Calculated properties

fergusonite lanthanum niobate, +2% biaxial strain in the (010) plane / DFT-r2SCAN / volume: 14.3 Å³ per atom; vs experiment: unstrained LaNbO4 (C2/c): volume = 13.85 Å³/atom (diffraction)
delta-AuSn / DFT-PBEsol / lowest optical phonon at the zone centre (negative if imaginary): 53.37 cm⁻¹ / resistivity from phonons at 300 K (in the basal plane): 9.818 μΩ cm / resistivity from phonons at 300 K (along c): 13.70 μΩ cm / electron-phonon coupling constant λ: 0.486 / electrons' mean free path at 300 K: 10.56 nm; vs experiment: resistivity = 11.1 μΩ cm (298 K), resistivity = 8 μΩ cm (298 K)